First-principles data

Crystal  Case  Theory  Cell volume per atom [Å³ per atom]  experiment
cerussite (PbCO3)  -1% (001) biaxial strain  MACE-MPA-0 (machine-learned potential)  14.2  unstrained PbCO3 (Pnma): volume = 13.54 Å³/atom (diffraction)